DFT results

Within HSE06, a two-dimensional structure of Sn2S3Se (remark: doubtful) is found to have an electron affinity χ of 4.88 eV.

Within PBEsol, Sc2InN3 (P3m1, no. 156) (at the lattice parameters of InGa2N3) (remark: doubtful) is found to have a harmonic mean of the directional hole effective masses of 0.694 mₑ.

Within PBE, AgSrSeH (P4/nmm, no. 129) is found to have a wavenumber of the lowest-lying optical phonon at the Brillouin zone centre (negative if imaginary) of 43.55 cm-1.

V2LiO4 (Fd-3m, no. 227) (-4.5% uniaxial deformation along [001]) was studied in SCAN, where its computed band gap equals 0.00 eV.

Within PET-OMat-S (machine-learned potential), Ti5C2N3 (C2/m, no. 12) (+1.5% (001) biaxial strain) is found to have an elastic strain energy of 7.349 meV per atom and an average in-plane normal stress (+ tensile, − compressive) of 7.796 GPa.

Within PBE, NbTaO5 (Cmmm, no. 65) is found to have a volume per atom of 19.2 Å³ per atom.

PtTiSi2 (Pmn2_1, no. 31) was studied in r²SCAN, where its N(E) within ~0.2 eV of EF equals 0.387 states/eV per atom.

GaInNSb (R3m, no. 160) was studied in PBEsol, where its wavenumber of the lowest-lying optical phonon at the Brillouin zone centre (negative if imaginary) equals 57.01 cm-1.

Within PBEsol, rutile TiO2 is found to have a bulk modulus of 229 GPa. In experiments on TiO2 (P42/mnm), the bulk modulus is 209 GPa (rutile, from high-pressure experiments).

Within PET-OMat-S (machine-learned potential), 24R-SiC (-0.5% (0001) biaxial strain) is found to have an elastic strain energy of 0.954 meV per atom and an average in-plane normal stress (+ tensile, − compressive) of -2.939 GPa.

Within r²SCAN+SOC, In2BSb3 (P-3m1, no. 164) is found to have a volume per atom of 24.6 Å³ per atom.

Ni7PtSi8 (Cm, no. 8) (at a pressure of 7.5 GPa) was studied in PBE, where its volume per atom equals 12.1 Å³ per atom.

Within PBEsol, VLaLiAs2 (Pmmm, no. 47) is found to have a formation energy from the elements of -0.69 eV/atom.

YSc2InN4 (P2/m) was studied in PBEsol, where its electron effective mass m* equals 0.27 mₑ.

Within rev-vdW-DF2, Sn2CdO3 (Cmme) is found to have a computed band gap of 0.00 eV.

ZnSeO3 (Pbca, no. 61) (+0.75% uniaxial deformation along [100]) was studied in PET-OMat-S (machine-learned potential), where its volume per atom equals 14.4 Å³ per atom. Experiment gives unstrained ZnSeO3 (Pbca) a volume of 13.40 Å³/atom (diffraction).

Within LDA, rock-salt NaH (+1% (001) biaxial strain) is found to have a volume per atom of 12.9 Å³ per atom. In the lab, unstrained NaH (Fm-3m) shows a volume of 14.53 Å³/atom (diffraction).

Within PBE, cubic Laves phase LaAl2 (Fd-3m) is found to have a N(E) within ~0.2 eV of EF of 0.647 states/eV per atom.

SnAgCoMn (F-43m, no. 216) (-1.6% uniaxial deformation along [111]) was studied in LDA, where its total magnetic moment per atom equals 0.96 Bohr magnetons per atom.

Within SevenNet-l3i5 (machine-learned potential), perovskite CrYO3 (remark: not the ground state; without LO-TO splitting) is found to have a highest Γ-point phonon frequency of 667 cm-1.

Sn4C3Ge (R3m, no. 160) (+2.4% (0001) biaxial strain) was studied in r²SCAN+rVV10 (remark: doubtful), where its elastic strain energy equals 13.40 meV per atom.

La2NBr3 (Ibam, no. 72) (at a pressure of 3 GPa) was studied in r²SCAN, where its electron effective mass m* equals 0.97 mₑ.

elpasolite AlLiNa2H6 was studied in r²SCAN, where its harmonic mean of the directional hole effective masses equals 0.637 mₑ.

Within PBE, Co3Fe (Pm-3m) is found to have a total magnetic moment per atom of 1.86 Bohr magnetons per atom.

Within PBEsol, GaInPSb (R3m, no. 160) (remark: without LO-TO splitting) is found to have a highest Γ-point phonon frequency of 338 cm-1.

TiSiP2O (Cc, no. 9) was studied in PBEsol, where its volume per atom equals 18.2 Å³ per atom.

LaCuOS (P4/nmm) (+1.5% uniaxial strain along [110]) was studied in WC, where its volume per atom equals 16.5 Å³ per atom. Experimentally, unstrained LaCuOS (P4/nmm) has a volume of 17.00 Å³/atom (diffraction).

Cu2NbZr (Pmma, no. 51) was studied in PET-OMat-S (machine-learned potential) (remark: without LO-TO splitting), where its highest Γ-point phonon frequency equals 255 cm-1.

Within RPBE, Al2O2Se (I4/mmm, no. 139) is found to have a N(E) within ~0.2 eV of EF of 0.146 states/eV per atom.

Within PBEsol, RuCo3Si8 (Cmmm) is found to have a volume per atom of 13.2 Å³ per atom.

Within PET-OMat-S (machine-learned potential), Nb2S5 (P2/m, no. 10) (at a pressure of 7.5 GPa) is found to have a volume per atom of 22.2 Å³ per atom.

Within HSE06@PBE, a two-dimensional structure of Mo3S5Te (+0.5% in-plane biaxial strain) (remark: doubtful) is found to have a VBM depth below vacuum of 5.37 eV.